* Cs2Cu2Cd2SeS3 in Cm: r2SCAN meta-GGA electron band mass 0.36 mₑ
* Zr4Ti2Ni9 in Cm: r2SCAN meta-GGA formation energy -0.28 eV atom⁻¹
* calcium molybdenum oxide in I41/amd, neutral Mo-site vacancy, 48-atom simulation cell: DD-RSH-CAM calculated widest DOS gap near the Fermi level EF 3.468 eV, calculated energy gap between occupied and unoccupied states 3.468 eV, net spin magnetisation per cell 6 μB, largest atomic spin magnetic moment 1.507 μB; vs lab value: undoped CaMoO4 (I41/a): band gap 3.87 eV (powder, optical band gap)
* Zr3Pd4Sb4 in P1: HSE06 hybrid DFT electronic DOS in a window of about ±0.4 eV centered on the Fermi energy 0.207 states/eV per atom
* RbF2 in I4/mmm, Ba replacing Rb, 1/8 substitution: HSE06 hybrid DFT electronic DOS in a window of about ±0.4 eV centered on the Fermi energy 0.771 states/eV per atom
* V4Cr3Ru in Pmmm: HSE12 electronic DOS in a window of about ±0.4 eV centered on the Fermi energy 0.472 states/eV per atom
* Au4InSb in P2/c, neutral In-on-Sb antisite, 24-atom supercell, referenced to the pure elements: DFT (PBEsol) formation enthalpy -0.46 eV
* CrZrCN(11-20) in R3m, 7.9 Å thick: r2SCAN meta-GGA (remark: not the ground state; doubtful: it includes the strain energy of another functional's geometry) specific surface energy 3.31 J/m^2
* CaYIr, thin film exposing the (110) face, around 7 angstroms thick, outermost calcium swapped out for strontium: N12-SX (remark: doubtful) WF 2.41 eV
* CoIn2, thin film exposing the (101) face, around 8 angstroms thick, outermost cobalt swapped out for iron: DFT (PBEsol) nearest-neighbor distance averaged over all atoms 2.542 Å, geometric thickness (center to center of the outermost atoms) 6.945 Å, substituent–host nearest-neighbor distance in the film 2.462 Å
* PdF4, Pt substituting for Pd in a sheet, 1 in 4: HSE06 hybrid DFT (remark: doubtful) calculated widest DOS gap near the Fermi level EF 0.843 eV
* Ca2Pt3PdGe4 in P-4m2, neutral Ca-site vacancy, 30-atom supercell, referenced to the pure elements: r2SCAN+D3(BJ)+SOC (remark: doubtful: it includes the strain energy of another functional's geometry) formation enthalpy 4.03 eV
* hexagonal dilithium peroxide in P63/mmc, Rh replacing Li (site 2 of 2), 1/16 substitution: DFT (PBEsol) a 3.002 Å, lattice parameter c 8.682 Å, average of the 6 shortest interatomic distances from the doping site 1.966 Å, relative change in volume per atom 5.965 %
* PtVMoSe6 in Cm, freestanding sheet, 1 layer thick: HSE06 hybrid DFT (remark: doubtful: it includes the strain energy of another functional's geometry) formation energy -0.57 eV atom⁻¹
* divanadium pentoxide in Cc, neutral O-site vacancy (site 5 of 5), 28-site supercell, μ_V at the V-rich limit: r2SCAN+rVV10 formation enthalpy -1.62 eV
* Tl2CO3 in C2/m: DFT-LDA (remark: doubtful: it includes the strain energy of another functional's geometry) formation energy -1.25 eV atom⁻¹; vs lab value: formation enthalpy -699 kJ/mol (monoclinic, 298 K)
* Hf2S3Se, neutral Hf-site vacancy (next to 3 S and 3 Se) in a sheet, 36-atom simulation cell: DFT (PBEsol) (remark: doubtful: the moment doesn't fit the electron count, so bands are partly filled on this k-mesh) net spin magnetisation per cell 1.499 μB, largest atomic spin magnetic moment 0.507 μB
* orthorhombic perovskite potassium metaniobate, Hf replacing K, 25% Hf-doped: DFT (PBEsol) (remark: doubtful: the moment doesn't fit the electron count, so bands are partly filled on this k-mesh) net spin magnetisation per cell 0.733 μB, largest atomic spin magnetic moment 0.094 μB
* NaIBr2 in P63/mmc, Se replacing Br, 1/16 substitution: BLYP (remark: doubtful: it includes the strain energy of another functional's geometry) substitutional energy 1.34 eV
* 16H polytype of CdI2 in P63mc, sheet, 3 layers: HLE16 calculated minimum direct band gap 3.398 eV; vs lab value: CdI2 (4-layer polytype, P-3m1): smallest direct gap 3.6 eV (film, 150 nm, 295 K, optical absorption)
* RhAl5 in I4/mcm, Ag substituting for Rh, 25% Ag: r2SCAN meta-GGA a 6.410 Å, lattice parameter c 9.788 Å, average of the 10 shortest interatomic distances from the doping site 2.683 Å, relative change in volume per atom 1.965 %
* Rb2ZnPo2 in Ibam, neutral Rb vacancy, 30-atom cell: r2SCAN meta-GGA calculated widest DOS gap near the Fermi level EF 1.784 eV, calculated energy gap between occupied and unoccupied states 0.000 eV
* RhTaO4 in P2/c: DFT (PBEsol) wavenumber of the lowest-lying optical phonon at the Brillouin zone centre (negative if imaginary) 102.8 1/cm
* MgMo2O5 in Cmcm, Cl replacing O (next to 1 Mg and 3 Mo), 1/30 substitution: r2SCAN+D3(BJ)-ATM (remark: doubtful: the cells may differ in a second way, such as a distortion that only some of them made, so their differences needn't come from the stated change) electronic DOS in a window of about ±0.4 eV centered on the Fermi energy 0.313 states/eV per atom